[TM] CdAlBiTe (Cm): mean atomic volume = 32.8 Å³ per atom
[vdW-DF-cx] HfRhSi (Pnma): mean atomic volume = 15.5 Å³ per atom
[DFT-PBEsol] KYTe2 (R-3m): mean atomic volume = 34.3 Å³ per atom
[r2SCAN+rVV10] BaCaO2 (Pnma): mean atomic volume = 17.4 Å³ per atom
[DFT-PBEsol] Co9B2CSn3 (P-3m1): mean atomic volume = 11.1 Å³ per atom
[DFT (r2SCAN)] ErSnGe (Cmcm): mean atomic volume = 23.3 Å³ per atom
[DFT-PBEsol] PtPd2Ni4 (R3m): mean atomic volume = 12.5 Å³ per atom
[hybrid DFT (HSE06)] BaSr2Lu4O9 (R3): mean atomic volume = 15.7 Å³ per atom
[DFT (r2SCAN)] AcLaTl2TeSe3 (Pm): mean atomic volume = 35.0 Å³ per atom
[r2SCAN-L] MgPdGa (P-62m): mean atomic volume = 16.3 Å³ per atom
[MACE-MPA-0 (machine-learned potential)] HgSn3SbAs (P21/m): mean atomic volume = 27.9 Å³ per atom
[hybrid DFT (HSE06)] MgCd2Zn2Se5 (R3m): mean atomic volume = 26.1 Å³ per atom
[SevenNet-l3i5 (machine-learned potential)] CuGeNO (Pmc2_1): mean atomic volume = 13.8 Å³ per atom
[MACE-MPA-0 (machine-learned potential)] FePt3 (I4/mmm): mean atomic volume = 14.9 Å³ per atom [experimental value: FePt3 (Pm-3m): volume = 14.42 Å³/atom (diffraction)]
[SevenNet-l3i5 (machine-learned potential)] PrPd2Si2 (I4/mmm) (remark: not the ground state): mean atomic volume = 18.2 Å³ per atom
[r2SCAN+D3(BJ)] TiPt3S3Se5 (Cm): mean atomic volume = 20.7 Å³ per atom